formula & space group & theory & remark & bulk modulus [GPa] & experimental value \\
\hline
Ga2Al2As3Sb & R3m & PBE & - & 58 & - \\
Cu$_{5}$AgI$_{6}$ & Pm & PBE & - & 36 & - \\
TiSiN$_{2}$O & Cc & SevenNet-l3i5 (machine-learned potential) & - & 116 & - \\
InAl3O6 & R3 & PBE & - & 200 & - \\
SrCuFeO3 & Amm2 & MACE-MPA-0 (machine-learned potential) & - & 83 & - \\
ZnMg$_{4}$O$_{5}$ & Immm & rigid-ion Morse (force field) & - & 172 & - \\
NbTaNa$_{2}$O$_{6}$ & R3 & SevenNet-0 (machine-learned potential) & - & 111 & - \\
Ba$_{2}$OI$_{2}$ & Ibam & MACE-MPA-0 (machine-learned potential) & - & 23 & - \\
SiSn & F-43m & r2SCAN & - & 64 & - \\
Ni3Ga2Sb2 & C2/m & MACE-MPA-0 (machine-learned potential) & - & 73 & - \\
AlInSc$_{2}$N$_{4}$ & R$\bar{3}$m & PET-OMat-S (machine-learned potential) & - & 195 & - \\
Al3NPAs & P3m1 & PBEsol & - & 94 & - \\
CoPtSi4 & R-3m & MACE-MPA-0 (machine-learned potential) & - & 164 & - \\
B3N2P & P3m1 & GFN1-xTB (tight binding) & - & 267 & - \\
Pt$_{3}$SrBa$_{2}$Sb$_{3}$ & R32 & PBE & - & 58 & - \\
Ni$_{2}$PtPdTi$_{4}$Si$_{4}$ & Pm & MACE-MPA-0 (machine-learned potential) & - & 167 & - \\
Ga$_{4}$Te$_{3}$SSe$_{2}$ & P1 & MACE-MPA-0 (machine-learned potential) & - & 27 & - \\
AuNa$_{3}$ & Fm$\bar{3}$m & PET-OMat-S (machine-learned potential) & - & 19 & - \\
Mn$_{12}$Si$_{3}$Ge & Pm$\bar{3}$m & MACE-MPA-0 (machine-learned potential) & - & 148 & - \\
La2ScAlO6 & Cm & PBEsol & - & 123 & - \\
CsRbSnI6 & F-43m & MACE-MPA-0 (machine-learned potential) & - & 9 & - \\
GaAl$_{2}$Li$_{3}$S$_{6}$ & C2 & PBE+D3(BJ) & - & 29 & - \\
YTh3P8 & Pm & PET-OMat-S (machine-learned potential) & - & 94 & - \\
Al$_{2}$Co & P2/m & MACE-MPA-0 (machine-learned potential) & - & 141 & - \\
MoWSe$_{3}$Te & C2/m & SevenNet-l3i5+D3(BJ) (machine-learned potential) & - & 51 & - \\
In$_{2}$Sc$_{3}$N$_{5}$ & R$\bar{3}$m & SevenNet-0 (machine-learned potential) & - & 172 & - \\
Fe6Co2PtNi3 & Amm2 & PET-OMat-S (machine-learned potential) & - & 163 & - \\
Ga$_{2}$Al$_{2}$PAs$_{2}$Sb & P2 & GFN1-xTB (tight binding) & - & 64 & - \\
NiCoFe & I4mm & PBEsol & - & 210 & NiCoFe (alloy, Fm-3m): bulk modulus 177 GPa (from single-crystal sound velocities) \\
Al$_{3}$GaB$_{2}$As$_{5}$P & Cm & PET-OMat-S (machine-learned potential) & - & 82 & - \\
ZnMn$_{2}$S$_{3}$ & Immm & PET-OMat-S (machine-learned potential) & not the ground state & 61 & - \\
InAl$_{2}$Sc$_{3}$N$_{6}$ & C2/m & MACE-MPA-0 (machine-learned potential) & - & 210 & - \\